compound  space group  case  measured  functional  remark  highest zone-center phonon frequency [cm⁻¹]
AuMoV₂  P4/mmm, tetragonal  at the lattice parameters of Ti₂MoAu  -  DFT (PBEsol)  without LO-TO splitting  250
chalcopyrite MgSiN₂  I-42d, tetragonal  -  MgSiN2 (wurtzite-derived orthorhombic, Pna21): highest zone-centre phonon = 1026 cm⁻¹ (powder, Raman)  DFT (PBEsol)  without LO-TO splitting  866